{"formula": "YRhH4", "sg": "Cmcm, orthorhombic", "xc": "r2SCAN", "cell volume per atom [Å^3/atom]": 9.1}
{"formula": "CsTaB6O12", "sg": "R-3, rhombohedral", "xc": "r2SCAN+rVV10", "cell volume per atom [Å^3/atom]": 12.2}
{"formula": "Y3Se4", "sg": "Pm-3m", "xc": "r2SCAN+rVV10", "cell volume per atom [Å^3/atom]": 26.4}
{"formula": "thorium nitride fluoride (ThNF)", "sg": "P-3m1, trigonal", "xc": "r2SCAN+rVV10", "cell volume per atom [Å^3/atom]": 15.9}
{"formula": "Nb2FeB2", "sg": "P4/mbm, tetragonal", "xc": "r2SCAN", "cell volume per atom [Å^3/atom]": 11.4}
{"formula": "lithium tantalate (LiTaO3)", "sg": "R-3c, rhombohedral", "xc": "r2SCAN+rVV10", "cell volume per atom [Å^3/atom]": 10.5, "observed": "LiTaO3 (R3c): volume = 10.56 Å³/atom (diffraction)"}
{"formula": "Zr2CCl2", "sg": "R-3m, rhombohedral", "xc": "r2SCAN+rVV10", "cell volume per atom [Å^3/atom]": 18.3}
{"formula": "PbSe", "sg": "Cmcm", "xc": "rev-vdW-DF2", "cell volume per atom [Å^3/atom]": 28.8, "observed": "PbSe (Fm-3m): volume = 28.67 Å³/atom (298 K, diffraction)"}